Simulation summary

r2SCAN+rVV10 run on magnesium chromium fluoride (Mg₂CrF₆) (Pmn2₁, #31) finished: formation energy from the elements = -3.46 eV/atom
r2SCAN+D4 run on bismuth copper selenide (BiCuSe₂) (Pnma, #62) finished: formation energy from the elements = -0.31 eV/atom; vs measured: BiCuSe2 (phase not stated): formation enthalpy -105.9 kJ/mol (298 K, EMF)
r2SCAN meta-GGA run on AcSbSiO₆ (P312, #149) finished: formation energy from the elements = -2.71 eV/atom
r2SCAN meta-GGA run on thallium magnesium chloride (Tl₂MgCl₄) (Pbam, #55) finished: formation energy from the elements = -1.61 eV/atom
r2SCAN meta-GGA run on lutetium gold silicide (LuAuSi) (P6̄m2, #187) finished: formation energy from the elements = -0.81 eV/atom
HSEsol run on silver aluminum sulfide (AgAlS₂) (R3̄m, #166) finished: formation energy from the elements = -0.82 eV/atom
r2SCAN meta-GGA run on SrO (Pm-3m) finished: formation energy from the elements = -2.60 eV/atom; vs measured: SrO (Fm-3m): formation enthalpy -592 kJ/mol, or -3.068 eV/atom (298 K, Kubaschewski thermochemical tables)
r2SCAN+rVV10 run on K2NiF4-type MnRb₂F₄ finished: formation energy from the elements = -3.01 eV/atom
r2SCAN meta-GGA run on nickel vanadium oxide (NiVO₃) (C2/m, #12) finished: formation energy from the elements = -2.01 eV/atom
DFT (PBEsol) run on intermetallic CaNi₄Zn (F4̄3m, #216) finished: formation energy from the elements = -0.14 eV/atom
r2SCAN+U run on copper nickel fluoride (Cu₂NiF₆) (P2₁/c, #14) finished: formation energy from the elements = -1.98 eV/atom
r2SCAN meta-GGA run on SrB₂O₄ (P2₁/c, #14) finished: formation energy from the elements = -2.92 eV/atom
r2SCAN meta-GGA run on PbGeS₃ (P2₁/c, #14) finished: formation energy from the elements = -0.54 eV/atom
r2SCAN+U run on nickel oxide (Ni₇O₈) (P3̄m1, #164) finished: formation energy from the elements = -1.11 eV/atom
r2SCAN+rVV10 run on potassium lithium phosphide (K₂LiP) (P6₃/mmc, #194) finished: formation energy from the elements = -0.46 eV/atom
DFT (PBEsol) run on NaO3 (Imm2) finished: formation energy from the elements = -0.63 eV/atom